{"compound": "ScYO3", "space_group": "R3c", "system": "Cl_O, Cl doping level: 16.7%", "method": "rev-vdW-DF2", "theoretical largest eigenvalue gap in the neighborhood of the Fermi level [eV]": 3.962, "theoretical HOMO-LUMO gap [eV]": 0.000, "lab value": "ScYO3 (phase not stated): band gap = 5.8 eV (film, co-sputtered on Ge)"}
{"compound": "3R-CuRhO2", "system": "neutral V_Cu, calculated in a cell of 28 atoms", "method": "DFT-PBE", "theoretical largest eigenvalue gap in the neighborhood of the Fermi level [eV]": 0.573, "theoretical HOMO-LUMO gap [eV]": 0.031, "lab value": "CuRhO2 (R-3m): optical gap = 1.9 eV (roughly, at an unstated temperature, by diffuse reflectance, on a powder)"}
{"compound": "skippenite (Bi2Se2Te)", "space_group": "R-3m", "method": "PBE+D3(BJ)", "theoretical largest eigenvalue gap in the neighborhood of the Fermi level [eV]": 0.509, "theoretical HOMO-LUMO gap [eV]": 0.509, "lab value": "Bi2Se2Te (alloy, R-3m): band gap = 0.25 eV (ARPES at 10-80 K)"}
{"compound": "Y3TaO7", "space_group": "Cmcm", "system": "Zr_Y (8-fold site), Zr doping level: 16.7%", "method": "DFT-PBE", "theoretical largest eigenvalue gap in the neighborhood of the Fermi level [eV]": 2.716, "theoretical HOMO-LUMO gap [eV]": 0.212}
{"compound": "1T-HfS2", "space_group": "P-3m1", "method": "PBE+D3(BJ)-ATM", "theoretical largest eigenvalue gap in the neighborhood of the Fermi level [eV]": 0.894, "theoretical HOMO-LUMO gap [eV]": 0.894, "lab value": "band gap = 1.96 eV (n-type)"}
{"compound": "rock-salt PbTe", "system": "Se_Te, substitution level 1/16", "method": "HSE06@PBE", "theoretical largest eigenvalue gap in the neighborhood of the Fermi level [eV]": 0.767, "theoretical HOMO-LUMO gap [eV]": 0.767, "lab value": "undoped PbTe (cubic, Fm-3m): band gap = 0.31 eV (298 K)"}
{"compound": "ordered Al0.2Sc0.8N", "space_group": "I4/m", "system": "C_N (next to 2 Al and 4 Sc), substitution level 1/15", "method": "DFT (r2SCAN)", "theoretical largest eigenvalue gap in the neighborhood of the Fermi level [eV]": 0.514, "theoretical HOMO-LUMO gap [eV]": 0.000}
{"compound": "α-KHF2", "space_group": "I4/mcm", "method": "HSE06@PBE", "theoretical largest eigenvalue gap in the neighborhood of the Fermi level [eV]": 9.466, "theoretical HOMO-LUMO gap [eV]": 9.466}
{"compound": "GeSi5N8", "space_group": "Pm", "system": "C substituting for N (site 7 of 8), 1 in 16", "method": "HSE06@PBE", "theoretical largest eigenvalue gap in the neighborhood of the Fermi level [eV]": 3.019, "theoretical HOMO-LUMO gap [eV]": 2.019, "total magnetic moment per cell [μB]": 1, "maximum atom-resolved spin moment [μB]": 0.224}
{"compound": "ζ-Nb2O5", "method": "HSE06@PBE", "theoretical largest eigenvalue gap in the neighborhood of the Fermi level [eV]": 4.444, "theoretical HOMO-LUMO gap [eV]": 4.444, "lab value": "Nb2O5 (amorphous): band gap = 3.4 eV"}
{"compound": "BaSrTi2O6", "space_group": "R3m", "system": "neutral V_Ti (site 1 of 2), calculated in a cell of 30 atoms", "method": "B3LYP", "theoretical largest eigenvalue gap in the neighborhood of the Fermi level [eV]": 2.001, "theoretical HOMO-LUMO gap [eV]": 0.000, "total magnetic moment per cell [μB]": 4, "maximum atom-resolved spin moment [μB]": 0.838, "lab value": "Ba0.5Sr0.5TiO3 (alloy, Pm-3m): optical gap = 3.05 eV (film, spin-coated at 5500 rpm on Si, annealed at 850 C, Tauc plot from reflectance)"}
{"compound": "CsRbPdCl6", "space_group": "F-43m", "system": "neutral V_Cl, calculated in a cell of 36 atoms", "method": "B3LYP", "theoretical largest eigenvalue gap in the neighborhood of the Fermi level [eV]": 2.143, "theoretical HOMO-LUMO gap [eV]": 2.143, "maximum atom-resolved spin moment [μB]": 0.467}